DFT results

ordered Sn$_{0.5}$Ge$_{0.5}$O$_{2}$ in I4$_{1}$md, #109, biaxial ε$_{∥}$ = +3%, (001) plane | r²SCAN | electron effective mass 0.22 m_0
BaPbZr$_{2}$O$_{6}$ in Pmm2, #25 | PBE0@PBE | calculated E$_{g}$ (direct) 5.782 eV
L10 NiFe in P4/mmm | PBE | mean atomic volume 11.3 A^3/atom; vs lab value: volume = 11.49 Å³/atom (diffraction)
HfTi4C2N3 in Imm2, -2% biaxial strain in the (001) plane | PET-OMat-S (machine-learned potential) | mean atomic volume 10.0 A^3/atom
thortveitite (Sc2Si2O7) in C2/m | LDA | calculated E$_{g}$ (direct) 4.363 eV
NaMnSb in P4/nmm, +2% uniaxial strain along [110] | PBEsol | net spin moment 0.00 μB per atom
PbSi$_{4}$C$_{2}$Ge$_{3}$ in R3m, #160 | SevenNet-0 (machine-learned potential) (remark: doubtful: it includes the strain energy of another functional's geometry) | ΔH$_{f}$ 0.30 eV atom⁻¹
CdCoAsCl in R3m, #160, under 1 GPa pressure | PBEsol | mean atomic volume 19.5 A^3/atom
Cd$_{3}$SeTe$_{2}$ in Imm2, #44 | TPSS | calculated E$_{g}$ (direct) 0.668 eV
Hf$_{2}$ZrMoN$_{4}$ in P3m1, #156, under 5 GPa pressure | PBE | density of states within about 0.2 eV of the Fermi energy 0.398 states/eV per atom
ordered Ge$_{0.75}$Si$_{0.25}$ in P3m1, #156, biaxial ε$_{∥}$ = -1.5%, (0001) plane | Tersoff (force field) | mean atomic volume 21.4 A^3/atom
NbN in P6$_{3}$mc, #186 | PBE | density of states within about 0.2 eV of the Fermi energy 0.296 states/eV per atom | mean Fermi speed 3.188 10⁵ m/s
KLaSn$_{2}$O$_{6}$ in P4/mmm, #123, initial space group Cm | r²SCAN | calculated bandgap 2.28 eV
demicheleite-(Cl) (BiSCl) in Pnma, #62, -4.5% [010] uniaxial strain | LDA | harmonic mean of the directional hole effective masses 0.534 m_0 | E(ε) − E(0) 8.805 meV atom⁻¹ | applied uniaxial stress (σ > 0 for tension) -2.708 GPa
BaSrW$_{2}$O$_{8}$ in I$\bar{4}$, #82 | PBEsol | mean atomic volume 15.6 A^3/atom
BAlAs$_{2}$ in P3m1, #156 | HSE03 (remark: doubtful: the step to a band edge, which was taken from another method's bands, may not hold here) | calculated E$_{g}$ (direct) 0.931 eV
monoclinic K$_{2}$SnBr$_{6}$ | r²SCAN | calculated bandgap 2.22 eV
IrSi in P2$_{1}$3, #198 | PBE | mean atomic volume 13.6 A^3/atom; vs lab value: IrSi (Pnma): volume = 13.99 Å³/atom (diffraction)
Rh3Si2 in P-3m1, +2% biaxial strain in the (0001) plane | MACE-MPA-0 (machine-learned potential) | frequency of the lowest Γ-point optical mode (negative values denote imaginary frequencies) 162.9 cm⁻¹
Ba3Ti2ZrO9 in Cmmm, -2.4% biaxial strain in the (001) plane | PBE (remark: doubtful) | harmonic mean of the directional hole effective masses 1.242 m_0
tetragonal perovskite BaTiO$_{3}$, ε = +1.6% along [001], all other strain components zero | GW (G₀W₀@PBE) | calculated bandgap 3.35 eV; vs lab value: unstrained BaTiO3 (perovskite, P4mm): band gap = 3.3 eV (approximate)
Sr$_{2}$HfGeO$_{6}$ in Fm$\bar{3}$m, #225 | PBEsol | calculated E$_{g}$ (direct) 4.560 eV
O3-NaScO2 in R-3m, +3% biaxial strain in the (0001) plane, other dimensions held | GLLB-SC | calculated E$_{g}$ (direct) 7.719 eV
PbSi2CGe2 in P3m1, +0.8% biaxial strain in the (0001) plane | rVV10 | mean atomic volume 19.9 A^3/atom
ZrNi$_{6}$Si$_{6}$ in P6/mmm, #191, -0.75% [0001] uniaxial strain | GFN1-xTB (tight binding) | mean atomic volume 14.2 A^3/atom
Al2AsSb in R3m, +3% uniaxial strain along [11-20], other dimensions held | PBE | average nearest-neighbor distance 2.554 angstrom | minimum first-shell distance around Al 2.500 angstrom | longest center-to-vertex distance in the Al coordination polyhedron 2.704 angstrom
Ca4Cr6ReO16 in C2 | PBE+U | mean atomic volume 16.2 A^3/atom
MgSc$_{2}$GeO$_{6}$ in P2$_{1}$/c, #14, under 15 GPa pressure | PBEsol | electron effective mass 1.71 m_0
NaLaZr$_{2}$O$_{6}$ in P4/mmm, #123 | LDA (remark: doubtful) | harmonic mean of the directional hole effective masses 1.696 m_0
HfZrTi$_{2}$Ge$_{4}$Si$_{4}$ in C222, #21, ε = +1.5% along [010], all other strain components zero | LAK | density of states within about 0.4 eV of the Fermi energy 0.330 states/eV per atom
Mo$_{2}$SbTe$_{3}$ in P3m1, #156 | PBE | density of states within about 0.4 eV of the Fermi energy 0.758 states/eV per atom
lautite (CuAsS) in Pnma, +1% biaxial strain in the (010) plane | r²SCAN | longest center-to-vertex distance in the S coordination polyhedron 2.300 angstrom | out-of-plane strain normal to (010) -0.782 %